First-principles data

DFT-r2SCAN run on monoclinic Ca5CrN5 (space group C2/m, no. 12) finished: shear modulus = 33.6 GPa, Young's modulus = 84.7 GPa, Poisson ratio = 0.26, density = 2.70 g/cm³, hydrostatic bulk modulus = 58.2 GPa, universal anisotropy index = 0.53
DFT-r2SCAN run on tetragonal Pd4CuGaAs (space group P4/mmm, no. 123) finished: shear modulus = 40.4 GPa, Young's modulus = 112 GPa, Poisson ratio = 0.38, density = 10 g/cm³, hydrostatic bulk modulus = 159 GPa, universal anisotropy index = 1.4
DFT-r2SCAN run on hexagonal CaNbGe3 (space group P63/mmc, no. 194) finished: shear modulus = 51.1 GPa, Young's modulus = 130 GPa, Poisson ratio = 0.27, density = 5.71 g/cm³, hydrostatic bulk modulus = 94.4 GPa, universal anisotropy index = 0.05
DFT-r2SCAN run on Ca2TiSiO6 (space group Fm-3m) finished: shear modulus = 139 GPa, Young's modulus = 343 GPa, Poisson ratio = 0.24, density = 4.11 g/cm³, hydrostatic bulk modulus = 218 GPa, universal anisotropy index = 0.05 [experiment: shear modulus = 109 GPa (ultrasonic interferometry), bulk modulus = 188 GPa (ultrasonic interferometry)]
r2SCAN+rVV10 run on tetragonal Ba3Hf2Se7 (space group I4/mmm, no. 139) finished: shear modulus = 29.2 GPa, Young's modulus = 75.1 GPa, Poisson ratio = 0.29, density = 6.18 g/cm³, hydrostatic bulk modulus = 58.5 GPa, universal anisotropy index = 0.57
DFT-r2SCAN run on tetragonal MgMnRh2 (space group P4/mmm, no. 123) finished: shear modulus = 75.2 GPa, Young's modulus = 193 GPa, Poisson ratio = 0.28, density = 8.29 g/cm³, hydrostatic bulk modulus = 148 GPa, universal anisotropy index = 0.61
DFT-r2SCAN run on FeCo3 (space group I4/mmm) finished: shear modulus = 66.6 GPa, Young's modulus = 180 GPa, Poisson ratio = 0.35, density = 8.74 g/cm³, hydrostatic bulk modulus = 202 GPa, universal anisotropy index = 5.1
DFT-r2SCAN run on Sc2TiAlN (space group P4/mmm) finished: shear modulus = 90.1 GPa, Young's modulus = 218 GPa, Poisson ratio = 0.21, density = 3.71 g/cm³, hydrostatic bulk modulus = 125 GPa, universal anisotropy index = 0.07